According to BEEF-vdW, Li4PtO4 [I4/m] (remark: doubtful: it relaxed to a cell whose proportions differ from the given one's by over 8%) has a volume of 10.7 Å³ per atom.
According to PET-OMat-S (machine-learned potential), orthorhombic iron palladium aluminum boride Fe2PdAl2B2 [No. 65] has a volume of 10.6 Å³ per atom.
According to HSE06, In2Al5Sb6As [R3m] (-1.5% biaxial strain in the (0001) plane) has a volume of 29.3 Å³ per atom.
According to r²SCAN, Ta5CN4 [R-3m] (at 1.5 GPa) has a volume of 10.7 Å³ per atom.
In the lab, Bi2Se2Te (R-3m) shows a volume of 29.43 Å³/atom (diffraction). At the rev-vdW-DF2 level, skippenite (Bi2Se2Te) [No. 166] shows a volume of 30.8 Å³ per atom.
At the GGA-PBEsol level, trigonal sodium copper cadmium sulfide NaCuCdS2 [No. 156] (under 3 GPa) shows a volume of 18.6 Å³ per atom.
At the r²SCAN level, rhombohedral Ga3Se3S [No. 166] shows a volume of 21.7 Å³ per atom.
According to r²SCAN, orthorhombic Nb6Sc2AsP3 [No. 38] has a volume of 16.9 Å³ per atom.
At the GGA-PBEsol level, orthorhombic palladium tin antimonide Pd12Sn3Sb [No. 42] shows a volume of 15.7 Å³ per atom.
At the r²SCAN level, tetragonal TiFeLaBaO6 [No. 82] (remark: not the ground state) shows a volume of 12.5 Å³ per atom.
At the PET-MAD-S 1.6+D3(BJ) (machine-learned potential) level, trigonal GeC [No. 156] (under 2 GPa) shows a volume of 11.7 Å³ per atom.
At the mBEEF level, LaY2RhPd2Ge3 [Amm2] shows a volume of 19.6 Å³ per atom.
According to r²SCAN+D3(BJ)-ATM, triclinic C10H6Br2AgI4N2 [No. 2] (under 1 GPa) has a volume of 17.1 Å³ per atom.
At the HSE06 level, AuAlTi2O6 [P4/mmm] (at 12 GPa) shows a volume of 10.3 Å³ per atom.
At the r²SCAN level, orthorhombic calcium indium copper sulfide CaInCuS3 [No. 63] shows a volume of 19.8 Å³ per atom.
According to GGA-PBEsol, TaNb5W4Mo2 [I4mm] has a volume of 16.4 Å³ per atom.
At the TM level, tetragonal Sc3Ru2Ga intermetallic [No. 123] ((001) plane strained biaxially by +1%) shows a volume of 17.2 Å³ per atom.
According to r²SCAN, Zn8SeS3Te4 [C2] has a volume of 24.1 Å³ per atom.
At the PET-OMat-S (machine-learned potential) level, tetragonal scandium platinum antimonide ScPt5Sb [No. 123] (under 1.5 GPa) shows a volume of 17.5 Å³ per atom.
According to r²SCAN+D3(BJ), trigonal MoW2S5Te [No. 156] has a volume of 19.0 Å³ per atom.
At the GGA-PBEsol level, orthorhombic zirconium nickel oxide Zr3NiO [No. 63] ((001) plane strained biaxially by -2%) shows a volume of 15.2 Å³ per atom.
According to PET-MAD-S 1.6 (machine-learned potential), trigonal magnesium beryllium cadmium telluride Mg2BeCd3Te6 [No. 156] ((0001) plane strained biaxially by -1%) has a volume of 32.2 Å³ per atom.
At the r²SCAN level, orthorhombic copper cadmium tin telluride Cu2CdSnTe4 [No. 39] shows a volume of 30.4 Å³ per atom.
At the CHGNet 0.3.0 (machine-learned potential) level, NpRh2Ge2 [I4/mmm] shows a volume of 18.0 Å³ per atom.